molybdenum trioxide [Ama2, No. 40], in the CrO3 lattice / PBE+D3(BJ) / computed lowest direct bandgap: 2.733 eV [measured: MoO3 (orthorhombic alpha-MoO3, Pnma): smallest direct gap 3.2 eV (nanostructure, diffuse reflectance spectroscopy)]
titanium trichloride, isolated sheet / PBE / highest spin magnetic moment among all atomic sites: 0.752 Bohr magnetons